Computed values

As measured, unstrained NbKO3 (R3m) has a highest zone-centre phonon of 600 cm⁻¹ (A1(TO) frequency). DFT-PBE predicts that rhombohedral NbKO3 ((0001) plane strained biaxially by +1.6%, remaining dimensions unchanged) (remark: without LO-TO splitting) has an ω_max(Γ) of 592 cm⁻¹. In the lab, NbC (Fm-3m) shows a zone-centre TO phonon of 17 THz (zone-centre optical mode, TO and LO not distinguished). optB88-vdW gives rocksalt NbC (Fm-3m, No. 225) (remark: without LO-TO splitting) an ω_max(Γ) of 510 cm⁻¹. DFT-r2SCAN predicts that orthorhombic MoWO6 (Amm2, No. 38) (biaxial ε_∥ = +2%, (001) plane) (remark: without LO-TO splitting) has an ω_max(Γ) of 927 cm⁻¹. MACE-MPA-0 (machine-learned potential) predicts that rhombohedral Al2CoB6 (R-3m, No. 166) (remark: not the ground state; without LO-TO splitting) has an ω_max(Γ) of 701 cm⁻¹.